DFT results

Formula; Space group; Case; Functional; Remark; Result; measured
Mo4NiPtAg2; Pmm2; (1+1) SL; TPSS; -; density of states within about 0.4 eV of the Fermi energy 0.743 states/eV per atom; -
FeBr2; -; 2D form; DFT-PBE; -; work function 5.1 eV; -
Sn4SSe3; Pm; -; rev-vdW-DF2; -; average distance between Sn and its 3 nearest neighbours 2.778 Å; -
ZrCl; -; 2D form, bilayer, 180° twist, Cl on top of Cl; DFT-PBEsol; doubtful; density of states within about 0.2 eV of the Fermi energy 0.251 states/eV per atom; -
GaScAs2; R3m; -; PET-OMAD-S+D3(BJ) (machine-learned potential); -; "elastic constant C11 83.70 GPa; elastic constant C12 46.17 GPa; elastic constant C13 49.25 GPa; elastic constant C33 125.7 GPa; elastic constant C44 -8.98 GPa; maximum phonon frequency at Γ (simulation cell) 287.4 cm⁻¹"; -
NbWS3Te; P3m1; 1 + 1 superlattice; DFT-r2SCAN; doubtful; density of states within about 0.4 eV of the Fermi energy 0.499 states/eV per atom; -
HfSeS; P3m1; 1 + 1 superlattice; PBE+D3(BJ); -; K_0 39 GPa; -
PdCd2Zn; Pmm2; -; DFT-PBE; -; density of states within about 0.4 eV of the Fermi energy 0.330 states/eV per atom; -
ScSbSe2Te; -; 2D form, 2L, parallel, top-layer Te over bottom-layer Sb; LDA+SOC; doubtful; work function 4.2 eV; -
diamond cubic Si; Fd-3m; -; AM05; -; volume per atom 20 Å3/atom; volume 20.02 Å³/atom (300 K, diffraction)
Cs2Sn2IBr4Cl; P4/mmm; 1 + 1 superlattice; DFT-PBEsol; doubtful: the gap is so narrow that the bands may be inverted; average electron effective mass 0.07 m₀; -
SrBaZr2O6; P4/mmm; -; DFT-r2SCAN; -; E_f -3.6 eV/atom; -
wurtzite HgS; -; -; DFT (LDA); -; volume per atom 25 Å3/atom; HgS (F-43m): volume 25.05 Å³/atom (diffraction)
LaCeCl6; P-6; -; DFT-PBEsol; -; highest spin moment of any atom 0.946 Bohr magnetons; -
SnSeTe; -; 2D form, bilayer, one layer rotated by 180°, Te directly above Se; r²SCAN+D3(BJ); -; computed energy gap 0.0 eV; -
TiTe2; -; 2D form, 2L, parallel, top-layer Te over bottom-layer Ti; PBE+D3(BJ); -; "density of states within about 0.2 eV of the Fermi energy 0.485 states/eV per atom; interlayer binding energy of the bilayer 0.511 J/m^2"; -